Calculated properties

At the PBEsol level, a neutral Zr-site vacancy (V_Zr) in ordered Zr0.5Ti0.5C (space group R-3m) (supercell of 28 atoms) shows a DOS near E_F (about ±0.4 eV) of 0.293 states/eV per atom. At the LAK level, BiAg6SbSe6 (space group R3) shows a CBM effective mass of 0.44 m_e. According to WC, α-cristobalite SiO2 (space group P4_12_12) has a calculated minimum direct band gap of 5.990 eV. When SiO2 (P42/mnm) is measured, the optical gap is 8.75 eV (single crystal, 290 K, optical absorption threshold). At the HSE06@PBE level, a sheet of GaSe (space group P-6m2) (4 layers) shows a calculated minimum direct band gap of 1.826 eV. Experimentally, bulk GaSe (2H epsilon layered hexagonal, P-6m2) has a smallest direct gap of 2.02 eV (300 K, optical absorption).